At the DFT-HSE06 level, the Ba-Cu-Ga compound BaCuGa3 [I4mm, #107] (remark: doubtful: it includes the strain energy of another functional's geometry) shows a ΔE_f of -0.37 eV atom⁻¹.

At the evGW0@r2SCAN level, ordered Hf0.5Zr0.5S2 [P-3m1, #164] (2/2 superlattice) shows a theoretical bandgap energy of 1.95 eV.

As measured, unstrained BaTiO3 (tetragonal, P4mm) has a smallest direct gap of 3.13 eV (single crystal, 298 K, from k^2 extrapolation, optical absorption edge). According to DFT-PBEsol, tetragonal BaTiO3 ((110) biaxial strain, ε = -1.6%) has a theoretical minimum direct band gap of 2.008 eV.

According to DFT-PBEsol, BaSrLaTaO6 [Cm, #8] has a theoretical minimum direct band gap of 3.897 eV.

At the DFT-PBEsol level, KSr2O6I [R-3, #148] ((11-20) biaxial strain, ε_∥ = +1.5%, ε_⊥ = 0) shows an energy difference ΔE with respect to the unstrained lattice of 2.832 meV per atom and a mean in-plane normal stress in the tension-positive convention of 1.890 GPa.

According to DFT-r2SCAN, Pb2ZnSSe2 [Imm2, #44] has a softest optical mode frequency at q = 0 (negative if unstable) of -101.9 cm-1.

At the DFT-r2SCAN level, rubidium thallium chloride (Rb3TlCl4) [I4/mmm, #139] shows a mean atomic volume of 35.3 A^3/atom.

In the lab, unstrained C (diamond, Fd-3m) shows a highest zone-centre phonon of 1331 cm⁻¹ (Raman). According to DFT (LDA), diamond (C) (+3.38% shear deformation between [001] and [110]) (remark: without LO-TO splitting) has a highest phonon wavenumber at q = 0 (without LO–TO splitting) of 1367 cm-1.

According to GW (G0W0@PBE), MgCdZn3S5 [R3m] has a theoretical minimum direct band gap of 2.800 eV.

At the r2SCAN+rVV10 level, Sn4GeTe5 [I4] (remark: doubtful: it includes the strain energy of another functional's geometry) shows a ΔE_f of -0.22 eV atom⁻¹.

At the MACE-MPA-0 (machine-learned potential) level, pyrochlore Lu2V2O7 [Fd-3m] shows a softest optical mode frequency at q = 0 (negative if unstable) of 45.49 cm-1.

In the lab, unstrained WB (I41/amd) shows a volume of 10.27 Å³/atom (diffraction). According to DFT-PBEsol, CrB-type WB (+1.2% uniaxial strain parallel to [010]) has a mean atomic volume of 10.3 A^3/atom.

Experimentally, MgSiO3 (enstatite, Pbca) has a band gap of 8.8 eV (300 K, normal-incidence specular reflectance). At the M06 level, LiNbO3-type MgSiO3 shows a theoretical bandgap energy of 8.44 eV.

According to DFT-PBEsol, scandium niobium silicide (ScNb2Si) [P4/mmm, #123] (remark: without LO-TO splitting) has a highest phonon wavenumber at q = 0 (without LO–TO splitting) of 345 cm-1.

According to DFT-r2SCAN, β-Y2Si2O7 [C2/m] (+1% biaxial strain in the (001) plane) (remark: without LO-TO splitting) has a highest phonon wavenumber at q = 0 (without LO–TO splitting) of 1067 cm-1.

According to MGGAC, Cs2AgAs [Cmcm] (remark: doubtful) has an electron band mass of 0.42 m₀.

According to DFT-r2SCAN, the Mo-Ni-Ga compound MoNiGa [P-62m, #189] (in the unit cell of TaNiGa) has a density of states within about 0.2 eV of the Fermi energy of 1.201 states/eV per atom.

According to DFT-HSE06, the Sc-Pd-Au compound Sc2PdAu [Fm-3m, #225] has a ΔE_f of -0.95 eV atom⁻¹.

According to MACE-MPA-0 (machine-learned potential), the Nb-Ti-Mo compound Nb3TiMo4 [P4/mmm, #123] has a G_VRH of 52.38 GPa, an E_Hill of 145.6 GPa, an elastic stiffness constant C11 of 399.4 GPa, an elastic stiffness constant C12 of 131.2 GPa, an elastic stiffness constant C13 of 132.4 GPa and an elastic stiffness constant C33 of 399.5 GPa.

In the lab, SnSe2 (P-3m1) shows an electronic permittivity of 9.4 (along c, infrared reflectivity) and a refractive index of 3.26 (at 589 nm, middle principal value). At the DFT-PBEsol level, SnSe2 [Fdd2] (remark: doubtful) shows an ε_∞ (isotropic average) of 8.393 and a n_avg (long-wavelength limit, mean over directions) of 2.897.

According to DFT-PBEsol, 9R-BaRuO3 (-1.2% uniaxial strain parallel to [11-20]) has a softest optical mode frequency at q = 0 (negative if unstable) of 53.53 cm-1.

According to DFT-PBEsol, ordered Ta0.5Nb0.5W [Fm-3m, #225] has a Debye temperature (elastic) of 305.7 K.

At the DFT-r2SCAN level, AlIn3P3Sb [Pm, #6] shows a Γ-point frequency of the computational cell's topmost phonon branch of 417.2 cm-1 and a formation energy referenced to the Pmm2 phases of In4P3Sb and Al4P3Sb of 6.801 meV per atom.

According to optB88-vdW, the Sc-Sn compound Sc2Sn [P63/mmc, #194] has a mean atomic volume of 22.3 A^3/atom.

According to DFT-PBEsol, beryllium silver tin telluride (BeAg2SnTe4) [I-4, #82] has a Debye temperature (elastic) of 188.0 K.

At the DFT-HSE06 level, the Mg-Ir-Ga compound MgIrGa [I4mm, #107] ((001) biaxial strain, ε = +1%) shows a softest optical mode frequency at q = 0 (negative if unstable) of 166.8 cm-1.

According to DFT-HSE06, the Sc-Nb-Zn compound Sc2NbZn [P4/mmm, #123] (remark: doubtful: it includes the strain energy of another functional's geometry) has a ΔE_f of -0.11 eV atom⁻¹.

According to PET-MAD-S 1.6 (machine-learned potential), rocksalt TaC (+1.5% uniaxial strain parallel to [111]) (remark: without LO-TO splitting) has a highest phonon wavenumber at q = 0 (without LO–TO splitting) of 511 cm-1.

At the mBEEF level, TaRh4Al5 [P4/mmm] (remark: doubtful: it includes the strain energy of another functional's geometry) shows a ΔE_f of -1.09 eV atom⁻¹.

According to DFT-r2SCAN, Al5P2As2Sb [Imm2, #44] (P = 2 GPa) (remark: without LO-TO splitting) has a highest phonon wavenumber at q = 0 (without LO–TO splitting) of 446 cm-1.

According to PET-OMAD-S (machine-learned potential), NaSbN2 [R-3m, #166] has a G_VRH of 71.80 GPa, an E_Hill of 175.2 GPa, an elastic stiffness constant C11 of 296.5 GPa, an elastic stiffness constant C12 of 70.13 GPa, an elastic stiffness constant C13 of 27.51 GPa and an elastic stiffness constant C33 of 155.9 GPa.

According to AM05, Zr4AsN2S [P-6m2] has a density of states within about 0.2 eV of the Fermi energy of 0.387 states/eV per atom.